Simulation summary

hybrid DFT (HSE06) predicts that perovskite barium metastannate has a calculated VBM–CBM gap of 2.6 eV. As measured, it has a band gap of 3.1 eV (perovskite). PBEsol energies in the five-frequency model gives Au in the Cu matrix at −0.9 GPa and a temperature of 410 °C (remark: positive pressure is hydrostatic tension) an overall activation energy for diffusion of solute atoms of 2.03 eV. hybrid DFT (HSE06) predicts that PbSn(BO3)2 [R-3] has a calculated minimum vertical gap between the valence and conduction bands of 5.53 eV. Our DFT code (r²SCAN) predicts that GaSb, doped with 10^19.8 cm⁻³ Be, grown at 700 °C with anion share 0.8 and 10^−1 bar of hydrogen, annealed at 400 °C has a log10 of the free hole concentration p in cm⁻³ of 19.80, an acceptor ionisation energy of 0.00997 eV, a log10 dopant solubility [cm^-3] of 20.58 and a dopant supersaturation of -0.470 eV. VASP (PBEsol with hybrid band edges) gives GaAs, doped with 10^17.3 cm⁻³ Cd, grown at 600 °C with anion share 0 a log10 of the free hole concentration p in cm⁻³ of 17.26, an acceptor ionisation energy of 0.0272 eV and a dopant supersaturation of 0.0643 eV. VASP (PBE) predicts that 1 µm of Al3InP4, doped to 3e16 cm⁻³ (remark: an upper limit) has a log10 tunneling leakage at breakdown of -20 A/cm². DFT (PBE) predicts that Pd/Pd(100) (T = 350 K, F = 0.05 ML/s) has an on-terrace diffusion activation energy E_a of 0.730 eV and a step-edge descent barrier of 0.856 eV. r²SCAN+U predicts that a neutral O vacancy in 2H-BaNiO3 [P63/mmc] (O-rich) has an E_form of 1.6 eV. DFT (r2SCAN) gives SrLa2O4 [Fd-3m] a calculated VBM–CBM gap of 4.2 eV. VASP (PBE) predicts that In2PAs on Al3GaSb4 at −1.35% strain, cation first (remark: positive if it keeps its carrier in the second material) has a VBM offset of 0.430 eV and a conduction-band discontinuity ΔE_C of -0.712 eV. r²SCAN+rVV10 predicts that the (110) facet of chalcopyrite copper thiogallate has a VBM depth below vacuum (semi-local functional) of 5.38 eV and an EA (semi-local DFT) of 3.97 eV. r²SCAN+rVV10 predicts that the (001) facet of tetragonal LiBaIr [P4/nmm] has an E_vac − E_VBM of 2.3 eV. r²SCAN+rVV10 predicts that the (001) facet of tetragonal KH4F5 [I-42m] has a surface formation energy of 0.2 J/m2. a learned potential, on slabs that it relaxed and DFT didn't gives trigonal Pt2Ga3 [P-3m1] (face: (0 0 1)) an area-weighted surface energy of the Wulff shape (MLIP-relaxed slabs, no DFT relaxation) of 1.31 J/m2, a relative area of the predominant {hkl} family on the equilibrium crystal shape (ECS), from MLIP-optimized slabs without DFT reoptimization of 62 %, a flatness of the Wulff construction from slabs optimized with a machine-learned interatomic potential and not with DFT of 1, an equilibrium morphology elongation (slabs optimised with an ML potential, not with DFT) of 1.07, an ECS sphericity from MLFF-relaxed slabs without DFT relaxation of 0.91 and an area fraction of {001} facets in the Wulff shape (MLIP-relaxed slabs, no DFT relaxation) of 7 %. DFT (r2SCAN) gives monoclinic SbAsO4 [P21/m] an atomic volume of 15 Å³/atom. Experimentally, it has a volume of 14.65 Å³/atom (diffraction). DFT (r2SCAN) predicts that the (001) facet of tetragonal NaHf2Pd2 [I4/mmm] (another cut) has a surface formation energy of 0.7 J/m2. DFT (r2SCAN) gives K-struvite (KMgPO4·6H2O) a formation energy per atom of -1.5 eV/atom. When it is measured, the formation enthalpy is -3724.3 kJ/mol for KMgPO4(H2O)6 (298 K). DFT (r2SCAN) predicts that tetragonal La3Si6N11 [P4bm] has a ρ of 4.87 g/cm3, an energy relative to the most stable decomposition products of -29 meV per atom and a cohesive energy per atom of 6.15 eV/atom. r²SCAN+rVV10 predicts that monoclinic barium hexaselenodiphosphate(IV) (Ba2P2Se6) [P21/c] has a magnetization M of 0.0 μB/atom. Our DFT code (r²SCAN) predicts that WS2 grown in a hydrogen ambient (10^−3.5 bar, 1000 °C, anion share 0.75) with Nb at a doping level of 10^20.6 cm⁻³ and given a post-growth anneal at 425 °C (remark: hydrogen from H2 or its compound with the anion, whichever gives it the lower chemical potential) has a log10 of the free hole concentration p in cm⁻³ of 20.60 and a dopant supersaturation of -0.130 eV. r²SCAN with spin-orbit coupling, ΔSCF scaled to measurement gives trigonal Na3ScBr6 [P-31c] an E_abs(Bi³⁺, A band) of 3.18 eV. VASP (PBEsol with hybrid band edges) gives GaP:Be (10% GaAs, [Be] = 10^18.7 cm⁻³, growth temperature 1000 °C, anion share 0.6) a log10 of the free hole concentration p in cm⁻³ of 18.69 and a dopant supersaturation of -0.407 eV. drift-diffusion with capture rates from HSE06-corrected PBE levels and PBE couplings gives a Si layer (8 µm, 3×10^14 cm^-3 doping) with Se–Ga defect pairs a log₁₀ of the dark current density J_dark of -19.4 A/cm². DFT (r2SCAN) predicts that the (201) surface of LaPdBi [P4/nmm] (remark: perhaps lowered by a distortion) has a surface formation energy of 0.5 J/m2. VASP (PBE, rigid bands) predicts that CH3|Si4|Cl with 5.5×10¹² electrons per cm² has a bandgap Stark shift of -73 meV. DFT (r2SCAN) predicts that orthorhombic PrNiH3 [Cmcm] has an atomic volume of 11 Å³/atom. hybrid DFT (HSE06) predicts that CaZn2As2 [P-3m1] has a calculated minimum vertical gap between the valence and conduction bands of 1.32 eV. r²SCAN+U, with Eu²⁺ and U = 5 eV predicts that trigonal EuCd2P2 [P-3m1] (U: 5, valence: 2) has a position of the highest occupied 4f level (r2SCAN+U) of -1.3 eV and a lowest-lying empty 4f level position calculated with r2SCAN + Hubbard U of 9.0 eV. VASP (PBEsol with hybrid band edges) gives gallium-doped 4H-SiC with a doping concentration of 10^17 cm⁻³, grown at 1200 °C, an anion share of 1 and a hydrogen pressure of 10^0 bar (remark: hydrogen from H2 or its compound with the anion, whichever gives it the lower chemical potential; in holes, at the solubility limit) a log10 of the maximum achievable doping in cm⁻³ of 14.50. DFT (r2SCAN) predicts that A15 niobium-three-tin has an atomic volume of 19 Å³/atom. As measured, Nb3Sn (Pm-3n) has a volume of 18.33 Å³/atom (diffraction). r²SCAN+rVV10 gives monoclinic CsAgCu2S2 [C2/m] a magnetization M of 0.0 μB/atom. DFT (r2SCAN) predicts that the (110) surface of MgHg2 [I4/mmm] has a surface formation energy of 0.3 J/m2.